{"formula": "ZrSb", "sg": "P213", "xc": "r²SCAN", "elastic tensor component C11 [GPa]": 214, "elastic tensor component C12 [GPa]": 57.9, "elastic tensor component C44 [GPa]": 50.5}
{"formula": "Sc3Ni2RuGa3", "sg": "P-62m", "xc": "r²SCAN", "gallium 4s occupation number per atom": 1.2, "occupied Ga 4s band centre relative to EF [eV]": -6.79, "gallium 4p occupation number per atom": 2.4, "occupied Ga 4p band centre relative to EF [eV]": -2.74}
{"formula": "RbAuO2", "sg": "Cmcm", "xc": "r²SCAN shifted to the HSE06 gap", "refractive index along the a axis at 589 nm": 1.62, "nb(589 nm)": 1.95, "refractive index along the c axis at 589 nm": 2.12}
{"formula": "Ba2IrCu", "sg": "Amm2", "xc": "r²SCAN", "barium 5p occupation number per atom": 6.0, "occupied Ba 5p band centre relative to EF [eV]": -13.92, "iridium 5d occupation number per atom": 8.7, "occupied Ir 5d band centre relative to EF [eV]": -1.79, "copper 3d occupation number per atom": 9.8, "occupied Cu 3d band centre relative to EF [eV]": -2.96}
{"formula": "V3O5F", "sg": "P-1", "xc": "HSE", "largest magnitude of the magnetisation integrated over one V-centred atomic sphere [μB]": 1.50}
{"formula": "Nb6P2N", "sg": "C2/m", "xc": "r²SCAN", "formation energy [eV per atom]": -0.91}
{"formula": "LuPO4 (lutetium(III) phosphate)", "sg": "I41/a", "xc": "r²SCAN", "ab-plane hole mass [m_0]": 6.0, "m*h,∥c [m_0]": 7.3}
{"formula": "La6AgZn3", "sg": "P21/m", "xc": "r²SCAN", "ρ × λ (worst axis) [×10⁻¹⁶ Ω m²]": 38.5}
{"formula": "CH7F5N4Zr", "sg": "Pnma", "xc": "r²SCAN+rVV10", "conduction-band effective mass along a [m_0]": 7.4, "electron effective mass along b [m_0]": 19}
{"formula": "Nb15In", "sg": "Pm-3m", "xc": "r²SCAN", "remark": "metallic, and in good metals electrons carry most of the heat", "bulk modulus divided by modulus of rigidity": 4.82, "vl [km/s]": 5.01, "transverse wave speed cT [km/s]": 2.02, "average sound velocity [km/s]": 2.29, "TD [K]": 259, "glass limit of κ_lat [W/(m K)]": 0.73}
{"formula": "La2(SeO3)3 (lanthanum(III) selenite)", "sg": "P-1", "xc": "r²SCAN", "E_hull [meV atom⁻¹]": 8, "cohesive energy [eV per atom]": 4.96, "ρ [g cm⁻³]": 4.75}
{"formula": "MgZn2-type DyOs2", "xc": "r²SCAN", "minimum Os–Os interatomic distance [angstrom]": 2.56, "closest Dy–Os contact distance [angstrom]": 3.09}
{"formula": "Sr2ErReO6", "sg": "Fm-3m", "xc": "r²SCAN", "mean Sr Bader volume [Å3]": 17.4, "mean Er Bader volume [Å3]": 11.7, "mean Re Bader volume [Å3]": 9.9, "mean O Bader volume [Å3]": 13.8}
{"formula": "RbSb3Se5", "sg": "P21/c", "xc": "r²SCAN+rVV10", "mean atomic volume [Å^3/atom]": 30.1, "observed": "volume = 29.61 Å³/atom (diffraction)"}
{"formula": "SrCa2PbS4", "sg": "Imma", "xc": "HSE", "calculated minimum direct band gap [eV]": 3.28, "calculated band gap including spin-orbit coupling [eV]": 2.89, "calculated Eg^dir (with SOC) [eV]": 2.89}
{"formula": "MnSn2TeO8", "sg": "Cmmm", "xc": "HSE", "calculated Eg [eV]": 0.00}
{"formula": "K4AuBi", "sg": "C2/c", "xc": "r²SCAN", "mean atomic volume [Å^3/atom]": 40.4}
{"formula": "ZrMnNi4", "sg": "F-43m", "xc": "r²SCAN", "position of the reflectivity dip [nm]": 440, "R_min at the reflectivity dip [%]": 47}
{"formula": "CaCoAgGe", "sg": "P4/nmm", "xc": "r²SCAN", "electronic DOS at the Fermi energy [per eV per atom]": 0.49}
{"formula": "Pd4Sn3Ge", "sg": "Pm", "xc": "r²SCAN", "ρ × λ (worst axis) [×10⁻¹⁶ Ω m²]": 21.3}
{"formula": "YCo", "sg": "R-3m", "xc": "r²SCAN+rVV10", "Drude plasma frequency [eV]": 2.95, "rms Fermi velocity ⟨v_F²⟩^(1/2) [×10⁵ m/s]": 3.69, "ρ0λ product [×10⁻¹⁶ Ω m²]": 21.5, "lowest plasma frequency ωp [eV]": 1.19, "highest plasma frequency ωp in any direction [eV]": 3.51, "product of bulk resistivity and mean free path (ρ0λ) along the optimal axis [×10⁻¹⁶ Ω m²]": 15.3}
{"formula": "MgInSn3", "sg": "Ama2", "xc": "r²SCAN", "formation energy [eV per atom]": 0.04}
{"formula": "Ca3Pt2Ag", "sg": "Cmmm", "xc": "r²SCAN", "Bader partial charge averaged over Ca sites [e]": 1.36, "Bader partial charge averaged over Pt sites [e]": -1.59, "Bader partial charge averaged over Ag sites [e]": -0.89}
{"formula": "Sc5MgSb6", "sg": "C2/m", "xc": "r²SCAN+rVV10", "DOS at EF with SOC [per eV per atom]": 0.21}